perovskite KNiF3 (space group Pm-3m) was studied in r²SCAN0, where its bulk modulus equals 93 GPa. In experiments on it, the bulk modulus is 85.07 GPa (cubic perovskite, 298 K, adiabatic, from single-crystal elastic constants, ultrasonic pulse).

Within PBE+D3, β-UO3 (space group P21) is found to have a calculated smallest direct gap of 1.47 eV. Experiment gives UO3 (P21) a band gap of 2.17 eV (experimental value quoted from Idriss).

Be3Mn4Si3O12S (space group P-43n) was studied in r²SCAN0, where its spin magnetic moment of Mn equals 4.15 μ_B.

ilmenite NaBiO₃ (space group R3̄) was studied in B3LYP, where its ΔH_f equals -1.16 eV per atom.

cotunnite-type SrH₂ was studied in rVV10, where its volume per atom equals 14.8 Å³/atom. Measurements on it find a volume of 14.93 Å³/atom (293 K, diffraction).

delta-NbN was studied in r²SCAN+rVV10, where its bulk modulus equals 332 GPa. In experiments on it, the bulk modulus is 292 GPa (single crystal, from measured single-crystal elastic constants).

Within SCAN, orthorhombic Ru₂Si₃ is found to have a ΔH_f of -0.67 eV per atom.

Within MS2, D022 VAl₃ is found to have a ΔH_f of -0.30 eV per atom. Measurements on it find a formation enthalpy of -111 kJ/mol (at 298 K, by calorimetry).

Within DFT (PBE), spinel MnFe₂O₄ is found to have a unit-cell edge length a of 8.448 Å. In the lab, it shows a = 8.499 Å (jacobsite, spinel, 298 K, X-ray diffraction).

Within HSE06+D3, Reuss's bound, as under hydrostatic pressure, layered LiCoO2 (space group R-3m) is found to have a bulk modulus of 174 GPa. When it is measured, the bulk modulus is 149 GPa.

Within rev-vdW-DF2, diamond cubic Si (space group Fd3̄m) is found to have a volume per atom of 20.3 Å³/atom. In the lab, Si (Fd-3m) shows a volume of 20.02 Å³/atom (298 K, diffraction).

Within DFT (PBE), rhombohedral perovskite CsGeI₃ is found to have a ΔH_f of -0.85 eV per atom.

S1 Si1 Zr1 (space group P4/nmm) was studied in optB86b-vdW (remark: the same as without the splitting, since it is a metal in optB86b-vdW), where its frequency of the highest optical mode at Γ with LO–TO splitting equals 345 1/cm.

SmPd2Al3 (space group P6/mmm) was studied in vdW-DF3-opt2, where its longitudinal velocity of sound equals 5.38 km/s, its transverse sound velocity equals 3.00 km/s and its Debye temperature equals 381 K.

rock-salt TiN (space group Fm-3m) was studied in r²SCAN-L (remark: without LO-TO splitting), where its highest-frequency Γ mode without LO–TO splitting equals 518 1/cm.

zircon-type ZrSiO₄ was studied in HSEsol, where its modulus of elasticity in shear (isotropic) equals 111 GPa, its orientation-averaged Young's modulus equals 288 GPa, its isotropic Poisson ratio ν equals 0.300, its single-crystal elastic constant C11 equals 442 GPa, its single-crystal elastic constant C12 equals 72.6 GPa and its single-crystal elastic constant C13 equals 162 GPa. When it is measured, the shear modulus is 108.92 GPa (zircon, single crystal, 298 K, Hill average from single-crystal elastic constants, ultrasonic pulse), the Young's modulus is 207 GPa (zircon, ceramic, 5-15% porosity), the Poisson's ratio is 0.25 (zircon, 298 K), the C11 is 423.7 GPa (ultrasonic pulse superposition and phase comparison), the C12 is 69.2 GPa (zircon) and the C13 is 149.5 GPa (zircon, single crystal).